crystal & space group & system & theory & remark & static dielectric constant & lab value \\
\hline
defect chalcopyrite cadmium indium telluride & I-4, #82 & +1.6% uniaxial strain along [001], other dimensions held & GGA-PBEsol & doubtful & 13.4 & - \\
YAlN2 & Cm, #8 & on the lattice of InAlN2 & GGA-PBE & - & 17.3 & - \\
lithium hexafluorostannate (Li2SnF6) & P-31m, #162 & +1% uniaxial strain along [11-20], other dimensions held & GGA-PBE & - & 8.2 & - \\
SiGe3C4 & P-43m & +3% biaxial strain in the (111) plane, other dimensions held & GGA-PBEsol & - & 11.5 & - \\
MgZnO2 & P3m1 & -2.25% biaxial strain in the (0001) plane & GGA-PBEsol & - & 7.3 & - \\
TiSnO4 & Pnc2, #30 & -2.4% uniaxial strain along [010], other dimensions held & GGA-PBE & - & 21.9 & - \\
cubic boron arsenide & F-43m, #216 & - & LDA & - & 9.8 & - \\
lithium hydrosulfide (LiHS) & Pmc2_1, #26 & -3% uniaxial strain along [010] & GGA-PBEsol & - & 5.8 & - \\
rhombohedral LaAlO3 & R-3c & +1.6% uniaxial strain along [1-100] & LDA & - & 25.3 & unstrained LaAlO3 (perovskite, R-3c): static permittivity = 26.4 (single crystal, capacitance) \\
scandium aluminate (ScAlO3) & C2/m, #12 & +0.8% biaxial strain in the (001) plane & GGA-PBEsol & - & 12.2 & - \\
MgZnSe2 & P3m1, #156 & -1.6% biaxial strain in the (0001) plane & GGA-PBEsol & - & 8.6 & - \\
wurtzite magnesium oxide & - & - & GGA-PBEsol & - & 6.2 & MgO (phase not stated): static permittivity = 9.65 (298 K, at 100 Hz) \\